When kamiokite (Mo3Fe2O8) is calculated with r2SCANh, the net magnetic moment μ is 0.00 Bohr magnetons per atom.
When YNiSb (F-43m) is measured, the thermal conductivity is 2.3 W/(m K) (300 K, lattice part). When YNiSb in P63mc (temperature: 300) is calculated with Boltzmann equation in r2SCAN, the r2SCAN direction-averaged lattice thermal conductivity κL at 300 K is 3.56 W/(m K), the smallest principal value of the lattice thermal conductivity tensor at 300 K from the Boltzmann transport equation with r²SCAN is 3.32 W/(m K), the highest-to-lowest directional ratio of lattice thermal conductivity κl at 300 K obtained by solving the BTE with r2SCAN force constants is 1.11, the mean fractional phonon linewidth at T = 300 K from r²SCAN Boltzmann transport calculations is 0.92 % and the fractional contribution of intermode tunnelling to κph at T = 300 K from the phonon Boltzmann equation in r2SCAN is 7.84 %.
We ran r2SCAN, for the best-conducting or the mean polarisation on ZrLiSe2 in I41/amd, no. 141 and found that its energy of the lowest-lying plasmon mode for the most conducting or the mean polarization is 1.59 eV.
We ran DFT-r2SCAN on Pt6YLu in Fm-3m, no. 225 and found that its formation energy per atom is -1.08 eV atom⁻¹.
We ran r2SCAN+rVV10 on a (111)-oriented ZrTe2Br5 surface in C2/m, no. 12 and found that its γ_surf is 0.18 J m-2.
When Ti4NbCN4 in P63/mmc is calculated with linear response in r2SCAN, the λ is 0.62.
When Cd4Sb4AsP3 in C2 is calculated with DFT-r2SCAN, the bulk modulus is 45 GPa.
We ran a model fitted to full electron-phonon transport (PBEsol, on bands fitted to HSE06's) on MgSnN2 in R-3m (carriers: electrons) and found that its n-type PF_max (averaged over directions, model fitted to full electron-phonon matrix elements) is 11 μW/(cm K²).
We ran DFT-PBEsol on Zr4Hf8MgLi3N16 in I4/mmm, no. 139 and found that its bulk modulus is 252 GPa.
When a (0001)-oriented Zr2Sc4Si3B3Se3 surface in P-62m, no. 189 is calculated with DFT-r2SCAN, the γ_surf is 1.37 J m-2.
We ran DFT-r2SCAN on a (10-10)-oriented Al3In3Sc2S12 surface in P312, no. 149 and found that its γ_surf is 0.29 J m-2.
We ran linear response in PBEsol on V3BN in Cmcm, no. 63 and found that its λ is 0.37.
We ran DFT-r2SCAN on Rh4YCa in F-43m, no. 216 and found that its mass density is 8.53 g/cm^3, its formation energy ΔEcp relative to the most competing phases is -7 meV per atom, its crystal binding energy relative to isolated atoms is 5.28 eV atom⁻¹ and its total DOS at the Fermi energy is 0.66 per eV per atom.
When a (11-20)-oriented Ga9Cu37Si6 surface in R3m, no. 160 is calculated with DFT-PBEsol, the WF is 4.75 eV.
We ran DFT-r2SCAN on a (001)-oriented CdBaTe2 surface in P21/c, no. 14 and found that its γ_surf is 0.27 J m-2.
We ran DFT-r2SCAN on the (110) surface of CsAlO2 in I4/mmm and found that its γ_surf is 0.77 J m-2.